1. CaMoO4 [C2/m, No. 12]: HSE06 calculated direct band gap 5.67 eV, calculated band gap with SOC 5.67 eV, density ρ 3.28 g/cm3, ΔE vs. competing phases 25 meV/atom; vs measured: CaMoO4 (I41/a): density = 4.255 g/cm³ (single crystal, 298 K); CaMoO4 (tetragonal scheelite, I41/a): band gap = 3.79 eV (powder, UV-vis diffuse reflectance), band gap = 4.5 eV (single crystal, optical absorption)
2. Ta2Nb(01-11) surface [P-3m1, No. 164]: r²SCAN specific surface energy 2.47 J m-2